DFT results

[PBEsol] CuPt-ordered AsGa2P [R3m, #160], neutral Ga-on-P antisite defect, calculated in a cell of 28 atoms: calculated maximum bandgap in the neighbourhood of the Fermi energy = 0.710 eV, calculated energy separation between the highest filled and lowest empty states = 0.000 eV [experiment: undoped AsGa2P (alloy, F-43m): band gap 2.0 eV (300 K)]
[revPBE] SnSiC2 [P63mc]: calculated maximum bandgap in the neighbourhood of the Fermi energy = 1.575 eV, calculated energy separation between the highest filled and lowest empty states = 1.575 eV
[B3LYP] Al3As2P [I-4m2, #119]: calculated maximum bandgap in the neighbourhood of the Fermi energy = 2.793 eV, calculated energy separation between the highest filled and lowest empty states = 2.793 eV
[PBEsol] InGa3Al2N6 [P3m1], neutral O interstitial, 36-atom cell: calculated maximum bandgap in the neighbourhood of the Fermi energy = 1.133 eV, calculated energy separation between the highest filled and lowest empty states = 1.133 eV
[LDA] TiBr4 (titanium(IV) bromide) [C2/c, #15]: calculated maximum bandgap in the neighbourhood of the Fermi energy = 1.530 eV, calculated energy separation between the highest filled and lowest empty states = 1.530 eV
[HSE06@PBE] N8Si3Sn3 [Pm, #6], neutral Xe interstitial defect, calculated in a cell of 28 atoms: calculated maximum bandgap in the neighbourhood of the Fermi energy = 2.579 eV, calculated energy separation between the highest filled and lowest empty states = 2.579 eV
[mBJ] NaBiS2 (sodium bismuth disulfide) [R-3m, #166]: calculated maximum bandgap in the neighbourhood of the Fermi energy = 2.293 eV, calculated energy separation between the highest filled and lowest empty states = 2.293 eV [experiment: NaBiS2 (alloy, Fm-3m): band gap 1.4 eV (nanostructure, optical absorption)]
[HSEsol] Mg3O5Zn2 [C2/m, #12], neutral O vacancy (next to 3 Mg and 3 Zn), calculated in a cell of 30 atoms: calculated maximum bandgap in the neighbourhood of the Fermi energy = 3.388 eV, calculated energy separation between the highest filled and lowest empty states = 3.388 eV